At the DFT (PBEsol) level, NaGe$_{3}$P$_{3}$ (space group Pmc2$_{1}$) shows a theoretical band-gap energy of 0.9 eV. As measured, NaGe3P3 (Pmc21) has an optical gap of 2.06 eV (at an unstated temperature, by diffuse reflectance).